Simulation summary

With MS2, we obtain for KOsAlH6 (P312) (remark: doubtful) a hole conductivity effective mass (directional harmonic mean) of 6.973 m₀.
Calculations on AgCo4Ti3 (R-3m) with DFT (PBEsol) yield a lowest optical phonon frequency at Γ (imaginary shown as negative) of 121.4 cm^-1.
With GFN1-xTB (tight binding), we obtain for ordered AlP0.5As0.25Sb0.25 (P3m1) a V/N of 22.3 Å³/atom.
Calculations on Sc2Se2Te (Immm) ((001)-plane biaxial strain: +1%) with DFT (r2SCAN) yield a hole conductivity effective mass (directional harmonic mean) of 0.265 m₀, an energy relative to the unstrained structure of 2.025 meV/atom and an average of the two in-plane principal stresses (tension taken as positive) of 1.188 GPa.
With DFT (r2SCAN), we obtain for PtCoO2 (R-3m) (+3% uniaxial strain along [0001], other dimensions held) an electronic DOS in a window of about ±0.2 eV centered on the Fermi energy of 0.213 states/eV per atom, a mean carrier speed at the Fermi energy of 5.110 10⁵ m/s, an energy relative to the unstrained structure of 18.68 meV/atom and an applied uniaxial stress (σ > 0 for tension) of 18.87 GPa.
With hybrid DFT (HSE06), we obtain for ordered PbSe0.4Te0.6 (Immm) a theoretical minimum vertical band gap of 0.964 eV.
Calculations on YTeF (P63/mmc) (+2.4% uniaxial strain parallel to [11-20]) with DFT (r2SCAN) yield an energy relative to the unstrained structure of 3.154 meV/atom and an applied uniaxial stress (σ > 0 for tension) of 1.766 GPa.
Calculations on ordered Sn0.25Ge0.75Se (Pmmm) with rSCAN yield a reflectivity at 589 nm of 67.50 %, a refractive index at a wavelength of 589 nm of 5.409, an extinction coefficient κ (λ = 589 nm) of 5.049, a refractive index at a wavelength of 193 nm of 0.833 and an extinction coefficient κ (λ = 193 nm) of 1.365.
In experiments on PbTe (altaite, Fm-3m), the density is 8.15 g/cm³ (natural mineral). With DFT (r2SCAN), we obtain for PbTe (P63/mmc) (started as wurtzite) a density ρ of 6.456 g/cc, an average nearest-neighbor distance ⟨dNN⟩ of 3.175 Å, an a-axis lattice constant of 5.499 Å, a cell length c of 6.575 Å and a min. NN distance for Pb of 3.175 Å.
Calculations on Ca2CrP3 (P-1) (-1% biaxial strain in the (001) plane) with r2SCAN+rVV10 yield an electronic DOS in a window of about ±0.4 eV centered on the Fermi energy of 0.390 states/eV per atom, an energy relative to the unstrained structure of 1.080 meV/atom and an average of the two in-plane principal stresses (tension taken as positive) of -0.880 GPa.
Calculations on bismuth diselenide (C2/m) with HSE06+D3(BJ) yield a theoretical band gap Eg of 1.27 eV.
With MS0, we obtain for Ni5Ru4 (I4/mmm) (remark: doubtful: it includes the strain energy of another functional's geometry) a ΔHf of 0.19 eV/atom.
Calculations on In4Ga2Se5S (P3m1) with r2SCAN+D3(BJ) yield a theoretical minimum vertical band gap of 0.874 eV.
Experimentally, BaPbO3 (C2/m) has a volume of 15.47 Å³/atom (diffraction). With LAK, we obtain for cubic perovskite barium lead oxide a V/N of 16.4 Å³/atom.
Calculations on KGdTe2 (R-3m) with ωB97X yield a net magnetic moment μ of 1.75 μB per atom.
In experiments on unstrained Mn2YbGe2 (I4/mmm), the ordered moment is 3.03 μB (powder, for Mn, 10 K, neutron diffraction). With DFT (r2SCAN), we obtain for Mn2YbGe2 (I4/mmm) (ε_biax = +1.6% in the (001) plane, all other strains zero) (remark: not the ground state; 4f moments left out) an electronic DOS in a window of about ±0.2 eV centered on the Fermi energy of 0.369 states/eV per atom, a near-EF spin polarization of 4.95 %, a largest atomic spin magnetic moment of 3.884 μ_B, an energy relative to the unstrained structure of 4.087 meV/atom and an average of the two in-plane principal stresses (tension taken as positive) of 2.338 GPa.